{"compound": "monoclinic Al₂GeSiO₇", "space_group": "Cm", "system": "F_O (site 5 of 5), F doping level: 14.3%", "method": "DFT (r2SCAN)", "remark": "doubtful: differences from other cells or methods may come from unequal k-meshes, smearings or other settings", "maximum local spin moment [μB]": 0.118}
{"compound": "hexagonal CoCsCl₃", "space_group": "P6₃/mmc", "method": "DFT (PBE)", "maximum local spin moment [μB]": 2.480, "measured": "ordered moment = 3.11 μB (for Co, extrapolated to 0 K, by neutron diffraction, on a single crystal)"}
{"compound": "Heusler Co₂FeGe", "space_group": "Fm3̄m", "system": "Fe_Co×, 32-atom simulation cell", "method": "DFT (PBEsol)", "maximum local spin moment [μB]": 2.775}
{"compound": "trigonal GaAlCu₂O₄", "space_group": "P3̄m1", "system": "Zn_Cu, 1 out of 8", "method": "DFT (r2SCAN)", "maximum local spin moment [μB]": 0.097}
{"compound": "FeCl₃", "system": "free-standing 2D crystal", "method": "DFT (PBEsol)", "remark": "not the ground state", "maximum local spin moment [μB]": 3.809}
{"compound": "GeCrTe₃", "system": "free-standing 2D crystal", "method": "DFT (r2SCAN)", "maximum local spin moment [μB]": 3.048}
{"compound": "rhombohedral TiSrO₃", "space_group": "R3m", "system": "vanadium atom occupying a Ti lattice site, V doping level: 25%", "method": "DFT (PBE)", "maximum local spin moment [μB]": 0.650}
{"compound": "CrCl3", "system": "sheet", "method": "DFT (PBE)", "maximum local spin moment [μB]": 2.724}